## 4H-SnSe2, nanosheet, 2L
HSE06 results
CBM depth below vacuum: 5.19 eV
observed: SnSe2 (P-3m1): electron affinity 5.18 eV (n-type)

## Ba2AlAs [Amm2], (010) surface, 12.7 Å film
SevenNet-l3i5 (machine-learned potential) results
surface energy γ: 0.36 J m⁻²

## rutile MgF2 [P4_2/mnm], F-site S (S(F)), doped at 1 in 16, biaxially strained by +1.5% in the (001) plane
RPBE results
total spin moment ms of the cell: 1 Bohr magnetons
highest spin moment of any atom: 0.464 Bohr magnetons

## α-Ga2O3 [R-3c], (0001) surface, 9.0 Å film
PBEsol results
computed bandgap: 2.87 eV
observed: bulk Ga2O3 (α, corundum, R-3c): band gap 5.1 eV

## SnPbGe2Si20 [P1]
PBEsol results
avg. distance from Pb to its 4 NNs: 2.579 Å

## BiSbS3 [Cm], nanosheet, 2L
PET-MAD-S 1.6+D3(BJ) (machine-learned potential) results
cleavage energy: 0.29 J m⁻²

## InSb, (110) film, about 9 Å thick, with As for the outermost Sb
r2SCAN results
ionization energy: 4.97 eV

## CdBiO2Cl [P2_1/m], nanosheet, 2L
PBE+D3 results
ionization energy: 6.78 eV

## Ba2CdAs2 [Cmc2_1], (100)-oriented surface, slab thickness = 6.8 Å
PBEsol results
surface energy γ: 0.84 J m⁻²

## MoSSe [P63mc], sheet, 4 layers
PBE+D3(BJ) results
remark: doubtful
CBM depth below vacuum: 3.55 eV

## alpha-SnS [Pnma], (110)-oriented surface, slab thickness = 7.6 Å
rev-vdW-DF2 results
remark: doubtful: it includes the strain energy of another functional's geometry
surface energy γ: 0.50 J m⁻²

## ZrNiGe2 [Pmn2_1], (100)-oriented surface, slab thickness = 3.9 Å
PBE results
electron work function: 4.44 eV

## rutile TiO2, (100)-oriented surface, slab thickness = 4.6 Å
PBE results
ionization energy: 8.03 eV
observed: TiO2 (P42/mnm): ionisation energy 7.57 eV (single crystal, (001) face, UPS work function plus XPS valence-band edge)

## ordered ZnSe0.75S0.25 [Cm]
PBEsol results
mixing enthalpy with respect to P63mc ZnSe and P63mc ZnS: 7.973 meV/atom

## alpha-SnO, nanosheet, 3L
r2SCAN results
ionization energy: 4.43 eV
observed: SnO (P4/nmm): ionisation energy 4.65 eV (film, p-type, measured in air, photoelectron spectroscopy in air)

## tetragonal BaWO4, (001)-oriented surface, slab thickness = 9.7 Å
rSCAN results
CBM depth below vacuum: 2.51 eV

## KMgAs [P63mc], Sb substituting for Mg, 1 in 8
PBEsol results
lattice parameter a: 4.471 Å
c-axis length: 11.26 Å
average distance from the dopant site to its 3 nearest neighbors: 2.762 Å
lattice volume change on a per-atom basis: 0.359 %

## ordered PdSi0.5Ge0.5 [Pmc2_1], (010)-oriented surface, slab thickness = 12.3 Å
SevenNet-0 (machine-learned potential) results
surface energy γ: 1.18 J m⁻²

## RhCo [P-6m2], (11-20)-oriented surface, slab thickness = 3.9 Å
PBEsol results
electron work function: 4.56 eV

## CoTa2O6 [P4_2/mnm]
PBEsol results
volume: 11.3 A^3/atom
observed: volume 11.43 Å³/atom (diffraction)

## TlAlPAs [P3m1], As-site Sn (Sn(As)) (next to 1 Al and 3 Tl), doped with 12.5% tin
PBE results
lattice parameter a: 4.151 Å
c-axis length: 13.97 Å
average distance from the dopant site to its 4 nearest neighbors: 2.741 Å
lattice volume change on a per-atom basis: 1.113 %

## ordered Sn0.5Ge0.5 [F-43m], (110)-oriented surface, d_slab = 8.8 Å, hydrogen termination
RPBE results
ionization energy: 4.45 eV

## PbTi3 [P6_3/mmc], (0001)-oriented surface, slab thickness = 9.4 Å
LDA results
electron work function: 4.51 eV

## Pt3PdGeSi3 [Pm], neutral Pt-on-Pd antisite, 32-atom cell, from the pure elements
PET-OMAD-S (machine-learned potential) results
E_f: -0.16 eV

## In5GaAs6 [Amm2], neutral In-site vacancy (V(In)) (next to 6 As, 1 Ga and 1 In), 24 atoms per supercell
revPBE results
electronic density of states near the Fermi level (within about 0.4 eV): 0.331 states/eV per atom

## GeO2, slab model of the (0001) surface, ~10 Å thick, outermost O replaced by Se
PBE results
CBM depth below vacuum: 5.29 eV

## ZrN, slab model of the (10-10) surface, ~8 Å thick
rev-vdW-DF2 results
electron work function: 3.51 eV

## In4PN3 [P-43m], neutral In-site vacancy (V(In)), 32 atoms per supercell
PBE results
computed HOMO-LUMO gap: 0.000 eV

## MoAsBr, Br-site Se (Se(Br)) in a sheet, 1 of 12 replaced
HSEsol results
remark: doubtful
CBM depth below vacuum: 5.87 eV

## GeSi4C [P3m1], (11-20)-oriented surface, slab thickness = 5.4 Å
PBEsol results
electronic density of states near the Fermi level (within about 0.2 eV): 0.227 states/eV per atom

## ordered Sn0.5Si0.5O2, slab model of the (100) surface, around 9 Å in thickness, indices relative to the ordered structure's axes, outermost O exchanged for Se
PBE results
CBM depth below vacuum: 4.68 eV

## zinc-blende AlP [F-43m], (110)-oriented surface, slab thickness = 17.5 Å
WC results
ionization energy: 5.50 eV